DFT results

nickel chromite (I4₁/amd) by r²SCAN+U => pressure coefficient of the band gap dE_g/dP -7.3 meV/GPa, theoretical band gap volume deformation potential 1.35 eV, theoretical volume deformation potential of the minimum direct band gap 1.62 eV, fractional change in magnetic moment per fractional change in volume 0.22, bulk modulus 185 GPa; vs expt.: bulk modulus 183 GPa (powder, 300 K, synchrotron XRD in helium-loaded diamond-anvil cell)
CuRu₂La₄ (Cm) by DFT (r2SCAN) => ρλ along the worst axis 33.0 ×10⁻¹⁶ Ω m²
AgSrBaSb (F4̄3m) by DFT (r2SCAN) => r²SCAN bandgap excluding SOC 0.36 eV
Cu₂Sr₂Si (C2/c) by DFT (r2SCAN) => plasma frequency 1.88 eV, Fermi velocity vF (rms) 3.79 ×10⁵ m/s, λ × ρ0 57.6 ×10⁻¹⁶ Ω m², minimum plasma frequency 1.38 eV, plasma frequency along the direction where it is highest 2.47 eV, resistivity–mean free path product along the best axis 36.4 ×10⁻¹⁶ Ω m²
V₃CaO₅ (P2₁/m) by r²SCAN+U => hole effective mass at 26° from the c axis 1.4 m_e, b-axis hole mass mh,b 6.8 m_e
SnRhTi (P6₃/mmc) by DFT (r2SCAN) => fractional change in magnetic moment per fractional change in volume 6.99, bulk modulus 158 GPa
Al₂Ni₇La₃ (R3̄m) by DFT (r2SCAN) => formation enthalpy -0.39 eV atom⁻¹
Al₃RhSc₃Ge₂ (P6̄2m) by DFT (r2SCAN) => σ_abs/V for a small spherical nanoparticle in water at λ = 400–700 nm 11 μm²/μm³, σ_abs/V for a small spherical nanoparticle in water at λ = 700–1350 nm 3.8 μm²/μm³
Hf₆C (P3̄1m) by DFT (r2SCAN) => average interband ε₂ between 800 and 2500 nm 33
YBiSiO5 (Pbca) by DFT (r2SCAN) => mean Bader charge on yttrium atoms 2.30 e, mean Bader charge on bismuth atoms 1.97 e, mean Bader charge on silicon atoms 3.30 e, mean Bader charge on oxygen atoms -1.51 e
ordered Hf₀.₅Zr₀.₅Ga₃ (P4/mmm) by DFT (r2SCAN) => density of states at the Fermi level with spin-orbit coupling 0.40 per eV per atom
CdMn2SnO6 (R3) by r²SCAN+U => fully spin-polarised energy range at the top of the valence band 1.53 eV, CBM offset between the two spin channels 0.96 eV